According to r²SCAN+D4, YbTe [Fm-3m] has a lattice constant a of 6.246 Å. In the lab, it shows a = 6.34 Å (NaCl type).
According to PBEsol, NbF5 (niobium fluoride) [C2/m] (remark: it relaxed far from the starting structure) has a lattice constant a of 10.308 Å, a lattice constant b of 15.002 Å, a lattice constant c of 5.801 Å and a cell angle β of 92.13 degrees. Experimentally, it has a = 9.627, b = 14.456, c = 5.128 Å (293 K, powder XRD, on the paper's own axes).
At the optB86b-vdW level, C15 ScAl2 shows a lattice constant a of 7.553 Å. As measured, it has a = 7.58 Å (Cu2Mg type).
According to r²SCAN+D3, Tm2CdS4 [Fd-3m] has a lattice constant a of 11.062 Å. In experiments on Tm2CdS4 (Fd-3m), a = 11.085 Å (experimental value from ICSD).
According to PBE+D3, DyCuGe [P63mc] has a lattice constant a of 4.225 Å and a lattice constant c of 7.056 Å. Experimentally, it has a = 4.231, c = 7.179 Å (polycrystal, 300 K, powder XRD).
According to revTPSS, intermetallic HoAu3 [Pmmn] has a lattice constant a of 4.951 Å, a lattice constant b of 6.002 Å and a lattice constant c of 5.093 Å. When it is measured, a = 4.966, b = 6.06, c = 5.086 Å (diffraction, on the paper's own axes).
According to vdW-DF3-opt2, TiOBr [Pmmn] has a lattice constant a of 3.357 Å, a lattice constant b of 4.020 Å and a lattice constant c of 7.894 Å. Measurements on it find a = 3.487, b = 3.787, c = 8.529 Å (diffraction, on the paper's own axes).
According to LAK, LaCuOS [P4/nmm] has a lattice constant a of 4.027 Å and a lattice constant c of 8.699 Å. Measurements on LaCuOS (P4/nmm) find a = 3.999, c = 8.522 Å (polycrystal, X-ray diffraction).
According to r²SCANh, marcasite-type RuSb2 [Pnnm] has a lattice constant a of 5.953 Å, a lattice constant b of 6.693 Å and a lattice constant c of 3.198 Å. Experiment gives it a = 5.951, b = 6.674, c = 3.179 Å (X-ray diffraction, on the paper's own axes).
According to BLYP, C15 ZrFe2 has a lattice constant a of 7.112 Å. In experiments on it, a = 7.05 Å (C15).
At the LAK level, AgAsSe2 [R-3m] shows a lattice constant a of 3.965 Å and a lattice constant c of 20.364 Å. Experimentally, AgAsSe2 (R-3m) has a = 3.915, c = 20.376 Å (diffraction).
According to PBE0, Ba3Sr2Ti5O15 (barium strontium titanium oxide) [C2/m] has a lattice constant a of 16.723 Å, a lattice constant b of 5.579 Å, a lattice constant c of 6.833 Å and a cell angle β of 105.80 degrees.
According to B3LYP, NiAs-type PtPb has a lattice constant a of 4.423 Å and a lattice constant c of 5.618 Å. As measured, it has a = 4.26, c = 5.47 Å (powder X-ray diffraction).
At the HSE06 level, vacancy-ordered double perovskite Cs2SnBr6 shows a lattice constant a of 11.152 Å. As measured, it has a = 10.79 Å (J1_1 (K2PtCl6 type), diffraction).
According to r²SCAN+D4, MAX-phase Ti2GeC has a lattice constant a of 3.076 Å and a lattice constant c of 12.883 Å. Experimentally, Ti2GeC (P63/mmc) has a = 3.07, c = 12.93 Å (MAX phase).
According to PBE0, 1T-NiTe2 has a lattice constant a of 3.864 Å and a lattice constant c of 5.338 Å. Measurements on it find a = 3.869, c = 5.308 Å (melonite, cadmium iodide type).
According to r²SCAN-L, ThSi (thorium silicide) [Pnma] has a lattice constant a of 7.957 Å, a lattice constant b of 4.153 Å and a lattice constant c of 5.917 Å. In the lab, it shows a = 7.88, b = 4.15, c = 5.89 Å (diffraction, on the paper's own axes).
According to PBE, SbF3 [Ama2] has a lattice constant a of 7.136 Å, a lattice constant b of 7.840 Å and a lattice constant c of 5.243 Å. Experimentally, it has a = 7.26, b = 7.46, c = 4.95 Å (diffraction, on the paper's own axes).
At the LDA level, β-KBH4 shows a lattice constant a of 4.503 Å and a lattice constant c of 6.330 Å. As measured, it has a = 4.684, c = 6.571 Å (low-temperature tetragonal, below 197 K).
According to B3LYP, AlB2-type NbB2 has a lattice constant a of 3.104 Å and a lattice constant c of 3.362 Å. When NbB2 (P6/mmm) is measured, a = 3.102, c = 3.285 Å (hexagonal).
According to MS2, RuO2 [P42/mnm] has a lattice constant a of 4.475 Å and a lattice constant c of 3.115 Å. In experiments on it, a = 4.51, c = 3.11 Å (tetragonal).
According to revTPSS, TiAl3-type VPt3 has a lattice constant a of 3.841 Å and a lattice constant c of 7.830 Å. When it is measured, a = 3.839 Å (X-ray powder diffraction).
At the optB86b-vdW level, K2ZnSn2Se6 (potassium zinc tin selenide) [P4/ncc] shows a lattice constant a of 8.155 Å and a lattice constant c of 19.657 Å. In the lab, it shows a = 8.151, c = 19.57 Å (293 K, diffraction).
According to rev-vdW-DF2, Cs2HgSn3S8 [P212121] has a lattice constant a of 7.694 Å, a lattice constant b of 12.186 Å and a lattice constant c of 18.071 Å. Experiment gives Cs2HgSn3S8 (P212121) a = 7.667, b = 12.341, c = 17.901 Å (293 K, diffraction, on the paper's own axes).
According to AM05, Cs3Bi2Br9 perovskite has a lattice constant a of 8.150 Å and a lattice constant c of 10.028 Å. In experiments on Cs3Bi2Br9 (P-3m1), a = 7.969, c = 9.858 Å (trigonal (I), 300 K, powder XRD).
According to B3LYP, CaMgSi2O6 diopside has a lattice constant a of 9.860 Å, a lattice constant b of 9.003 Å, a lattice constant c of 5.315 Å and a cell angle β of 106.58 degrees. Experimentally, it has a = 9.743, b = 8.923, c = 5.251 Å (on the paper's own axes).
According to PBE, TlSe-type TlInTe2 has a lattice constant a of 8.711 Å and a lattice constant c of 7.314 Å. Measurements on TlInTe2 (I4/mcm) find a = 8.494, c = 7.181 Å (diffraction).
At the optB86b-vdW level, triclinic CuWO4 shows a lattice constant a of 4.705 Å, a lattice constant b of 4.899 Å, a lattice constant c of 5.905 Å, a cell angle α of 87.65 degrees, a cell angle β of 82.49 degrees and a cell angle γ of 87.07 degrees. Measurements on it find a = 4.709, b = 5.845, c = 4.884 Å (triclinic cuproscheelite, powder x-ray diffraction, on the paper's own axes).
According to revPBE+D3, hcp Mg [P63/mmc] has a lattice constant a of 3.115 Å and a lattice constant c of 5.055 Å. Experimentally, it has a = 3.209, c = 5.213 Å (hcp, 293 K).
According to r²SCAN+D4, Heusler Co2TiAl [Fm-3m] has a lattice constant a of 5.804 Å. When it is measured, a = 5.847 Å (L2_1 (Heusler)).
According to LDA, CrP4 [C2/c] has a lattice constant a of 5.118 Å, a lattice constant b of 10.579 Å, a lattice constant c of 5.585 Å and a cell angle β of 110.08 degrees. Experimentally, it has a = 5.191, b = 10.76, c = 5.771 Å (on the paper's own axes).
According to vdW-DF2, SmAlO3 (samarium aluminum oxide) [Pnma] has a lattice constant a of 5.434 Å, a lattice constant b of 7.653 Å and a lattice constant c of 5.399 Å. In experiments on it, a = 5.29, b = 7.474, c = 5.291 Å (diffraction, on the paper's own axes).